{"compound": "SnCs2As2", "space_group": "Ibam", "method": "HSE", "theoretical band gap [eV]": 1.68}
{"compound": "InMg4Li", "space_group": "Cmmm", "method": "r²SCAN", "density ρ [g/cm3]": 2.81, "E_hull (compound itself excluded from the hull) [meV/atom]": 22, "cohesive energy (E_coh) [eV/atom]": 1.92, "density of states at the Fermi level [per eV per atom]": 0.33}
{"compound": "GaInMgTe4", "space_group": "I-4", "method": "r²SCAN+rVV10", "theoretical Kane energy parameter of the lowest vertical band-to-band transition [eV]": 3.48, "theoretical absorption onset relative to the band gap [eV]": 0.18}
{"compound": "Th2CaN2Se2", "space_group": "R-3m", "system": "temperature: 300", "method": "Boltzmann equation in r²SCAN", "mean κ_lat at T = 300 K obtained by solving the phonon Boltzmann equation with r2SCAN force constants [W/(m·K)]": 10.14, "smallest principal value of the lattice thermal conductivity tensor at 300 K calculated with the r²SCAN functional [W/(m·K)]": 5.78, "maximum-to-minimum directional phonon thermal conductivity ratio at 300 K from the r²SCAN functional": 2.1, "mode-averaged phonon linewidth normalized by frequency at 300 K with the r2SCAN meta-GGA [%]": 0.8, "off-diagonal share of the lattice thermal conductivity at 300 K from r2SCAN Boltzmann transport [%]": 1}
{"compound": "Nb3N5", "space_group": "Cmcm", "method": "HSE", "theoretical band gap [eV]": 1.73}
{"compound": "LiRhSeS", "space_group": "P-3m1", "system": "temperature: 300, bands: hse06, carriers: holes, doping: 19", "method": "AMSET without the carriers' screening of phonons (r²SCAN's bands fitted to HSE06's, with spin-orbit coupling)", "fraction of hole scattering due to polar phonons in the pure crystal at 300 K [%]": 88, "Fröhlich scattering rate for holes in the pristine material at 300 K [per ps]": 30.5, "thermoelectric power from AMSET for 10¹⁹ holes/cm³ at 300 K [μV K⁻¹]": 481}
{"compound": "Au2Ca", "space_group": "Imma", "method": "r²SCAN+rVV10", "solar absorptivity of a planar surface [%]": 40, "negative of the ratio of the real to the imaginary part of the permittivity at 633 nm": 0.11, "reflectivity R(λ = 633 nm) [%]": 49}
{"compound": "TaSbO4", "space_group": "P21/c", "method": "r²SCAN, of the electrons alone, at long wavelengths", "RI": 2.176, "Δn": 0.154, "experimental value": "TaSbO4 (stibiotantalite, Pna21): refractive index = 2.374 (at 589 nm, least principal value, natural mineral), size of the birefringence = 0.08 (single crystal, at 589 nm)"}
{"compound": "BeMgSi", "space_group": "P63/mmc", "method": "r²SCAN", "density ρ [g/cm3]": 2.19, "cohesive energy (E_coh) [eV/atom]": 3.38, "density of states at the Fermi level [per eV per atom]": 0.133}
{"compound": "Cd2LaSbO6", "space_group": "R3", "method": "HSE", "theoretical band gap [eV]": 3.28}
{"compound": "Cs2PdCl2F2", "space_group": "Cmmm", "method": "r²SCAN+rVV10", "enthalpy of formation [eV/atom]": -2.05}
{"compound": "GaSbCl6", "space_group": "P21/c", "method": "r²SCAN+rVV10", "V/N [Å3/atom]": 28.4, "experimental value": "volume = 29.48 Å³/atom (diffraction)"}
{"compound": "Tl3SbTe3", "space_group": "P1", "method": "r²SCAN+rVV10", "net magnetic moment μ [μB/atom]": 0.00}
{"compound": "AgLiBr2", "space_group": "P4/mmm", "method": "r²SCAN", "net magnetic moment μ [μB/atom]": 0.00}
{"compound": "Be2CuBS4", "space_group": "I-4", "system": "compare: mixture", "method": "RPBE", "RPBE equilibrium volume [Å3/atom]": 14.83, "ΔEf (RPBE) [eV/atom]": -0.597}
{"compound": "thallium bismuth disulfide (TlBiS2)", "space_group": "R3m", "method": "r²SCAN with spin-orbit coupling", "r2SCAN spin splitting at the valence band maximum [meV]": 37, "r2SCAN-calculated Rashba SOC parameter α of the VB edge [eV Å]": 0.82, "fraction of the valence-band-edge spin texture along a single axis (r2SCAN) [%]": 50, "overall uniaxial spin fraction at the valence band maximum in r²SCAN [%]": 50, "r2SCAN spin splitting at the conduction band minimum [meV]": 65}
{"compound": "Sc2SnC", "space_group": "P63/mmc", "method": "r²SCAN", "enthalpy of formation [eV/atom]": -0.79}
{"compound": "LiClO4", "space_group": "Pna21", "method": "r²SCAN", "theoretical direct gap Eg^dir [eV]": 7.04}
{"compound": "Hf9Mg4Li2N14", "space_group": "R-3m", "method": "r²SCAN+rVV10, from the optical spectrum", "ωp,intra [eV]": 1.21}
{"compound": "Sc2BeB2C", "space_group": "P-6m2", "method": "GGA-PBEsol", "room-temperature resistivity [μΩ-cm]": 10.5}
{"compound": "Cu3KS3", "space_group": "P-62m", "method": "r²SCAN", "V/N [Å3/atom]": 27.8}
{"compound": "BeZn3Li4N4", "space_group": "P-43m", "method": "the Wannier-Mott model (on r²SCAN's masses and permittivity)", "Wannier exciton Bohr radius aX [Å]": 17.0, "Wannier-Mott exciton binding energy [eV]": 0.075}
{"compound": "chalcopyrite magnesium silicon arsenide", "method": "HSE", "theoretical band gap [eV]": 1.82, "experimental value": "band gap = 1.83 eV"}
{"compound": "Bi2GeTe4", "space_group": "R-3m", "method": "r²SCAN, of the electrons alone, at long wavelengths", "RI": 5.064, "Δn": 1.255}
{"compound": "GaMg2CaN3", "space_group": "Imm2", "method": "r²SCAN", "V/N [Å3/atom]": 13.5}
{"compound": "AlCoSm2O6", "space_group": "P21/c", "method": "r²SCAN+U", "V/N [Å3/atom]": 10.5}
{"compound": "caesium hafnium chloride (Cs2HfCl6)", "space_group": "Fm-3m", "method": "r²SCAN+rVV10, averaged at 300 K", "mean hole effective mass mh* [mₑ]": 2.45}
{"compound": "UGa2O6", "space_group": "P-31m", "method": "r²SCAN", "bulk modulus [GPa]": 214}
{"compound": "PdFe3LiP12", "space_group": "R-3", "method": "a learned potential, quasi-harmonic to first order, on a structure that the potential relaxed and DFT didn't", "αL (directional avg., 300 K, ML potential) [×10⁻⁶ K⁻¹]": 7.8, "mean αL (ML potential, 300–1000 K) [×10⁻⁶ K⁻¹]": 8.8, "average Grüneisen parameter at 300 K from a machine-learning potential": 1.42, "αV KT (300 K, ML potential) [MPa/K]": 3.46, "axial thermal expansivity along a at T = 300 K using a machine-learned force field [×10⁻⁶ K⁻¹]": 8.3, "MLIP-predicted axial thermal expansion coefficient αb at 300 K [×10⁻⁶ K⁻¹]": 8.3}
{"compound": "USc2O6", "space_group": "P-31m", "method": "r²SCAN", "remark": "without LO-TO splitting", "highest Γ-point phonon frequency [cm⁻¹]": 745}
{"compound": "BeSc", "space_group": "Cmcm", "method": "r²SCAN", "enthalpy of formation [eV/atom]": -0.01}
{"compound": "NbPdZn2", "space_group": "Fm-3m", "method": "LDA", "V/N [Å3/atom]": 14.2}